First-principles data

InYAl2N4 (P3m1, No. 156) / PBEsol / mean electron effective mass 0.21 electron masses
WVSe4 (P-6m2), -1.5% uniaxial strain along [1-100] / LAK / density of states within about 0.2 eV of the Fermi level 0.090 states/eV per atom / spin polarisation near the Fermi level -42.16 % / largest spin moment on one atom 1.095 μB
Y2SiGeO7 (Cm, No. 8) / PBEsol / mean electron effective mass 0.47 electron masses
PbAl2HfO6 (I-42m, No. 121) / SevenNet-l3i5 (machine-learned potential) / lowest optical phonon at the zone centre (negative if imaginary) -216.3 cm⁻¹
Fe5Co2Ni3 (P2/m), +1% uniaxial strain along [010] / MEAM (force field) / energy relative to the unstrained cell 0.682 meV/atom / uniaxial stress, positive in tension 1.884 GPa
AgBiO3 (R-3), on the lattice of NaBiO3 / PBE+D3 / calculated band gap 0.00 eV [measured: unstrained AgBiO3 (R-3): optical gap 0.87 eV (diffuse reflectance)]
CuAlTi2O6 (R3, No. 146) / PBEsol / lowest optical phonon at the zone centre (negative if imaginary) 85.79 cm⁻¹
Li2InAlS4 (I-4, No. 82) / PET-MAD-S 1.6 (machine-learned potential) / volume 21.3 Å³ per atom
rock-salt InSb (Fm-3m), -0.5% uniaxial strain along [111] / PW91 / calculated band gap 0.00 eV [measured: unstrained InSb (zincblende, F-43m): band gap 0.17 eV (300 K)]
Mg14CdSb (P-6m2) / r2SCAN / density of states within about 0.4 eV of the Fermi level 0.364 states/eV per atom
Ba2RuSnO6 (P4/mmm, No. 123) / HSEsol / calculated band gap 0.00 eV
PbSi5N8 (F-43m, No. 216) / WC / calculated smallest direct gap 2.419 eV
wurtzite aluminum nitride, +1% axial strain in the [11-20] direction / GW (G0W0 from PBE) / calculated band gap 5.42 eV [measured: unstrained AlN (wurtzite, P63mc): band gap 6.2 eV (300 K, direct)]
PbVS3 (P63/mmc, No. 194) / MACE-MPA-0 (machine-learned potential) / lowest optical phonon at the zone centre (negative if imaginary) -110.1 cm⁻¹
CuAu-ordered Ga2PAs (P-4m2), on the lattice of Al2PAs / r2SCAN / mean distance to the nearest neighbour 2.401 Å / mean distance from the Ga site to its 4 nearest neighbours 2.415 Å
PtCo3Ge4 (Pm) / PBEsol / volume 13.6 Å³ per atom
Zr2Ta2WRe (C2/m, No. 12) / SevenNet-l3i5 (machine-learned potential) / lowest optical phonon at the zone centre (negative if imaginary) 71.29 cm⁻¹
Na2GeO3 (Cmc21), on the lattice of Na2SiO3 / HSE06@PBE / calculated band gap 5.12 eV
TaW3Se8 (Imm2, No. 44) / rev-vdW-DF2 / lattice constant a 3.342 Å / lattice constant b 25.93 Å / lattice constant c 5.787 Å / density 9.036 g/cm³ / mean distance to the nearest neighbour 2.554 Å
Ni4MnFe3 (I4/mmm, No. 139) / WC / net magnetic moment 1.67 μB per atom
wurtzite gallium arsenide, +3.6% axial strain in the [0001] direction / Tersoff (force field) (remark: without LO-TO splitting) / highest zone-center phonon frequency 342 cm⁻¹ [measured: GaAs (P63mc): highest zone-centre phonon 267 cm⁻¹ (nanostructure, Raman scattering at room temperature)]
SrSm3Mn4O12 (Pm, No. 6) / PBE+U / volume 11.9 Å³ per atom
Sn3N4 (I-43d) / PET-OMat-S (machine-learned potential) (remark: without LO-TO splitting) / highest zone-center phonon frequency 681 cm⁻¹
ordered Hf0.125Ti0.875Si (Fmmm, No. 69) / r2SCAN / longest distance from Ti to its first shell of neighbours 2.875 Å